Simulation summary

* AlB2-type CaSi2: PBEsol volumetric mass density 2.691 g/cm3, average distance from each atom to its closest neighbor 2.603 Å, unit-cell parameter a 4.047 Å, cell parameter along the c axis 4.187 Å, average of the 12 shortest interatomic distances from the Ca site 3.137 Å; vs experiment: CaSi2 (C12, R-3m): density 2.5 g/cm³
* Al4HfTaC5 in #160: PBEsol mean atomic volume 11.4 Å3/atom
* NiCu2 in #139, +0.8% biaxial strain in the (001) plane: MEAM (force field) (remark: without LO-TO splitting) highest Γ-point phonon frequency 241 cm-1
* Pb3HfTi2O9 in #99: LDA+U electron effective mass 0.82 m_e
* 4H-SiC in P63mc, +2% uniaxial strain along [11-20]: Tersoff (force field) energy difference ΔE with respect to the unstrained lattice 5.734 meV per atom, uniaxial normal stress (compression negative) 8.854 GPa
* TaIrV in #62: PET-OMat-S (machine-learned potential) mean atomic volume 15.9 Å3/atom
* Ta2VC3 in #164: PET-OMat-S (machine-learned potential) K0 298 GPa
* TiTaSi2 in #187, -1.2% uniaxial strain along [001]: PBEsol mean atomic volume 15.1 Å3/atom
* Zr4V4W3Re in #12, +1% uniaxial strain along [100]: PBE d_max from Re to its first coordination shell 2.635 Å, mean transverse strain ε_trans -0.368 %
* Fe2PtNi5 in #65: MACE-MPA-0 (machine-learned potential) lowest optical phonon frequency at Γ (imaginary shown as negative) 117.6 cm-1
* cubic perovskite CaTiO3: PBEsol electron effective mass 0.53 m_e
* Ba2TiSnO6 in P4/mmm, -1% biaxial strain in the (110) plane: PBE energy difference ΔE with respect to the unstrained lattice 3.016 meV per atom, mean in-plane stress (negative in compression) -3.292 GPa
* TiIr2Al in #123: r2SCAN elastic-constant Debye temperature TD 410.4 K
* BaSrZnO3 in Imm2: CHGNet 0.3.0 (machine-learned potential) (remark: without LO-TO splitting) highest Γ-point phonon frequency 426 cm-1
* orthorhombic perovskite CaMnO3, spins alternating (110) planes: PBE calculated Eg (direct) 0.789 eV; vs experiment: CaMnO3 (Pnma): optical gap 1.55 eV (at room temperature, from the onset of optical conductivity)
* SrAl2TiO6 in #155, at 7.5 GPa: r2SCAN calculated Eg (direct) 2.195 eV